Simulation summary

crystal, space group, system, theory, remark, result, experimental value
Zr2GeSiO8, I-4, "+2.4% uniaxial strain along [110], other dimensions held", PW91, -, computed smallest direct gap 3.718 eV, -
Al₂LuLaO₆, "P4/mmm, no. 123", -, PBE, -, formation energy from the elements -3.15 eV/atom, -
MoWS₃Se, "P3m1, no. 156", biaxially strained by -0.8% in the (0001) plane, PET-OMat-S+D3(BJ) (machine-learned potential), -, strain-induced change in total energy 1.866 meV/atom; average in-plane stress (tensile positive) -2.102 GPa, -
trigonal tellurium, -, biaxially strained by +1.6% in the (0001) plane, r2SCAN+D3(BJ), -, strain component in the direction normal to (0001) -0.980 %, -
Bi2O2Se, I4/mmm, -, PBEsol, -, cell volume per atom 18.2 Å³/atom, volume 18.49 Å³/atom (diffraction)
VWO₄, "Cmmm, no. 65", alternating spin-up and spin-down (010) planes, PBE, -, crystal density 7.631 g/cc; mean NN distance 1.967 Å, -
PbCa₂P₂, "P4̄m2, no. 115", -, RPBE, doubtful: the gap is so narrow that the bands may be inverted, mh* (harmonic average over directions) 0.390 m_e, -
Ca3Co3Sb4, I-42d, -, PBE, -, cell volume per atom 22.3 Å³/atom, -
SnGe₂SiO₈, "Cmm2, no. 35", biaxially strained by +2% in the (001) plane, MACE-MPA-0+D3(BJ) (machine-learned potential), -, cell volume per atom 10.1 Å³/atom, -
carbon dioxide, "Ima2, no. 46", -, PBE, -, computed smallest direct gap 7.192 eV, -
rock-salt GeC, Fm-3m, -, LDA, -, electronic DOS in a window of about ±0.2 eV centered on the Fermi energy 0.416 states/eV per atom; mean magnitude of the group velocity on the Fermi surface 6.923 10⁵ m/s; modulus of rigidity (Hill average) 123.5 GPa; Hill-averaged Young's modulus 307.4 GPa; elastic stiffness constant C11 331.6 GPa; elastic stiffness constant C12 134.7 GPa, -
Zn₄MgO₅, "R3m, no. 160", biaxially strained by +3% in the (0001) plane, rigid-ion Morse (force field), -, strain-induced change in total energy 15.63 meV/atom; average in-plane stress (tensile positive) 6.920 GPa, -